According to PBEsol, Ga substituting for Si (4-fold site) in PuPt2Si2 [Cmme] (1 in 12) (remark: not the ground state) has a density of states within about 0.4 eV of the Fermi level of 1.768 states/eV per atom, a spin polarisation near the Fermi level of 70.75 % and a net spin moment of the cell of 31.98 μB.
Experiment gives SnSSe (alloy, P-3m1) a band gap of 1.59 eV (nanostructure, diffuse reflectance). At the GW (G0W0@PBEsol) level, SnSSe [R3m] shows a calculated widest gap near the Fermi level of 1.199 eV and a calculated gap between filled and empty levels of 1.199 eV.
At the PBEsol level, LuScNb2Si2 [P4mm] shows a volume of 18.6 Å³/atom.
According to SOGGA, the neutral point defect Hᵢ in pyrite-type SnN₂ (24-atom supercell, Sn-rich conditions) (remark: doubtful: it includes the strain energy of another functional's geometry) has a formation energy of 2.34 eV.
At the vdW-DF-cx level, the point defect Mn_Co in IrCo₂Ni [P4/mmm] (doped with 25% manganese) shows a density of states within about 0.4 eV of the Fermi level of 1.363 states/eV per atom, a spin polarisation near the Fermi level of -3.85 %, a net spin moment of the cell of 8.585 μB and a largest spin moment on one atom of 2.666 μB.
At the HSE06 level, the (1 1 0) MgInSnBi surface [P4mm] (12.2 Å thin film) shows a calculated band gap of 0.00 eV.
At the HSEsol level, Sr₂NiCu [P6₃/mmc] shows a density of states within about 0.2 eV of the Fermi level of 0.598 states/eV per atom.
According to MS-B86bl, P substituting for S (site 2 of 3) in K3HWOS4 [Pmn21] (1 in 16) has a net spin moment of the cell of 1 μB and a largest spin moment on one atom of 0.350 μB.
According to r2SCAN+D3(BJ)-ATM+SOC, Ti₆WIr₅ [Cmmm] has a formation energy of -0.83 eV/atom.
At the PBEsol level, a neutral As-on-Al antisite (site 1 of 3) in Ga4Al3AsSb6 [P1] (42-atom cell, from the pure elements) shows a formation energy of 1.40 eV.
At the HSE06 level, the point defect Hg_In (site 4 of 7) in In₇GaAs₆Sb₂ [Pm] (doped with 7.14% mercury) shows a calculated gap between filled and empty levels of 0.000 eV.
At the PBEsol level, the neutral point defect v_F in Hg₂NbF₆ [P-31m] (27-atom simulation cell, with respect to the elemental phases) shows a formation energy of 2.41 eV.